| compound | space group | case | measured | method | remark | result |
|---|---|---|---|---|---|---|
| GeSiO₄(010) surface | Cmmm | 15.3-Å-thick slab | - | GGA-PBEsol | - | calculated minimum vertical band gap 2.203 eV |
| Ti₂CN | R-3m | titanium-site zirconium (Zr_{Ti}), 7.14% Zr-doped | - | GGA-PBE | - | DOS within ~0.4 eV of EF 0.323 states/eV per atom |
| Mo₂SSe₂Te | P3m1 | (0001) biaxial strain, ε∥ = +1.5% | - | PBE+D3(BJ) | - | lattice parameter along the a axis 3.348 Å; lattice parameter c 12.71 Å |
| RuNi₂Si₆(100) surface | I4/mmm | 3.9-Å-thick slab | - | PET-OMat-S (machine-learned potential) | - | surface energy 1.28 J/m^2 |
| InGaAl2O6 | Cm | neutral O vacancy (next to 2 Al, 1 Ga and 1 In), 30-atom cell | - | WC | - | calculated max. energy gap near EF 2.274 eV; calculated ε(lowest unoccupied) − ε(highest occupied) 2.274 eV |
| YAlN₂ | R-3m | yttrium-site mercury (Hg_{Y}), 1 out of 7 | - | PET-OMat-S+D3(BJ) (machine-learned potential) | - | energy of substitution 6.06 eV |
| WSeS | - | freestanding sheet | - | DFT-LDA | doubtful | ionization potential (IP) 5.71 eV |
| Ge3STe2 | Cm | (010) surface, 8.1 Å film | - | HSE | - | CBM depth below vacuum 3.91 eV |
| Mg₃ZnSe₄ | R-3m | - | - | PET-MAD-S 1.6 (machine-learned potential) | without LO-TO splitting | top zone-centre optical mode 336 1/cm |
| ZrO₂(100) surface | P4₂/nmc | 9.0-Å-thick slab | ZrO2 (tetragonal, P42/nmc): mean surface energy 0.9 J/m² (powder, nanostructure, surface enthalpy, nanocrystalline, area from XRD crystallite size, oxide melt solution calorimetry) | PBE+D2 | doubtful: it includes the strain energy of another functional's geometry | surface energy 1.74 J/m^2 |
| Al2CS | R3m | N substituting for C, under -2% of biaxial strain in the (0001) plane (on the ordered crystal's own axes), 1 in 7 | - | r²SCAN | - | calculated max. energy gap near EF 1.341 eV; calculated ε(lowest unoccupied) − ε(highest occupied) 0.000 eV |
| Ag₂O₃ | Fdd2 | - | a = 10.49, b = 12.869, c = 3.664 Å (diffraction, on the paper's own axes), density 7.084 g/cm³ | GGA-PBEsol | - | lattice parameter along the a axis 10.44 Å; b 12.82 Å; lattice parameter c 3.684 Å; density 7.105 g/cm³; nearest-neighbor distance averaged over all atoms 1.978 Å; minimum atomic pair distance r_min 1.956 Å |
| AuGa | Pnma | - | - | PET-MAD-S 1.6 (machine-learned potential) | - | formation energy per atom -0.21 eV/atom |
| ZrTiSi₂(100) surface | Pmn2₁ | 7.4-Å-thick slab | - | GGA-PBE | - | WF 3.44 eV |
| Ca₂P(10-11) surface | R-3m | 10.6-Å-thick slab | - | r²SCAN | doubtful: it includes the strain energy of another functional's geometry | surface energy 0.59 J/m^2 |
| AgCuAu₂Sn₂ | Immm | - | - | PET-MAD-S 1.6 (machine-learned potential) | - | wavenumber of the lowest-lying optical phonon at the Brillouin zone centre (negative if imaginary) 40.04 1/cm |
| TiMoCN | P3m1 | carbon-site silicon (Si_{C}) (site 2 of 2), 1 out of 8 | - | GGA-PBEsol | - | DOS within ~0.4 eV of EF 0.494 states/eV per atom |
| MgZn₃S₄(11-20) surface | P3m1 | 7.7-Å-thick slab | Zn0.75Mg0.25S (alloy, P63mc): band gap 3.95 eV (film, 300 K, optical transmission) | RPBE | - | calculated minimum vertical band gap 3.355 eV |
| In₃GaSe₃S | P3m1 | selenium-site antimony (Sb_{Se}) (site 2 of 3), 1 out of 12 | - | PBE+D3 | doubtful: it includes the strain energy of another functional's geometry | energy of substitution 1.60 eV |
| Cu₃Sn | P6₃/mmc | - | - | DFT-LDA | - | DOS within ~0.4 eV of EF 0.277 states/eV per atom |
| Sb4SeSTe4 | Pm | sheet, 2 layers | - | PBE+D3(BJ) | doubtful | CBM depth below vacuum 4.32 eV |
| Cu6PAs | P4/mmm | neutral Cu vacancy (next to 8 Cu and 4 P), 32-atom cell, from the pure elements | - | GGA-PBEsol | - | E_f 0.37 eV |
| orthorhombic CuSe₂(010) surface | - | 9.2-Å-thick slab | - | PET-OMat-S (machine-learned potential) | - | surface energy 0.11 J/m^2 |
| sinoite (Si₂N₂O) | - | nitrogen-site sulfur (S_{N}), 1 out of 12 | - | GGA-PBEsol | - | net μ_spin per cell 1 μB; maximum spin magnetic moment on a single atom 0.110 μB |